TiCr2 in Fd-3m
functional: r²SCAN
lattice constant a: 6.808 Å
observed: a = 6.943 Å (C15 Cu2Mg type, low-temperature phase)

ZrCu7Al5 in C2
functional: PBEsol
density of states within about 0.4 eV of the Fermi level: 0.296 states/eV per atom

CsHg2InSe4 in I222
functional: SOGGA
remark: doubtful: it includes the strain energy of another functional's geometry
formation energy: -0.50 eV per atom

InCuHfSe3 in Cmcm, neutral Cu-on-Hf antisite defect, 36-atom supercell, referenced to the pure elements
functional: PBEsol
formation energy: 4.40 eV

VPd3Cu2, (101)-oriented film, approximately 13 Å in thickness, {301}-oriented in the parent tetragonal frame, silver in place of the outermost copper
functional: r²SCAN
density of states within about 0.2 eV of the Fermi level: 0.689 states/eV per atom

CsRbHOCl in Cm
functional: MACE-MPA-0 (machine-learned potential)
remark: doubtful
formation energy: -1.66 eV per atom

KCuS in P63/mmc, neutral S-on-Cu antisite defect, 24-atom supercell, referenced to the pure elements
functional: LDA
remark: doubtful: it includes the strain energy of another functional's geometry
formation energy: 0.38 eV

MoPt3 in P63/mmc
functional: PBEsol+SOC
density of states within about 0.4 eV of the Fermi level: 0.832 states/eV per atom

LuInSe2 in Cm
functional: HSE06
lattice constant a: 7.020 Å
lattice constant b: 4.054 Å
lattice constant c: 8.205 Å
density: 6.645 g/cm³
mean distance to the nearest neighbour: 2.936 Å
mean distance from Se to its 3 nearest neighbours: 2.827 Å

B20 RuGe in P213, Ir substituting for Ru, 1 in 16
functional: HSE06
calculated widest gap near the Fermi level: 0.415 eV
calculated gap between filled and empty levels: 0.000 eV
observed: undoped RuGe (B20 cubic, P213): band gap 0.15 eV (ceramic, electrical resistivity)

orthorhombic LaGaO3 in Pnma, Ba substituting for La, substitution level 1/8
functional: PBEsol
remark: doubtful: the moment doesn't fit the electron count, so bands are partly filled on this k-mesh
net spin moment of the cell: 0.725 μB
largest spin moment on one atom: 0.067 μB

wolframite-type ZnMoO4 (001), 4.9 Å thin film
functional: r2SCAN+rVV10
electron affinity: 4.47 eV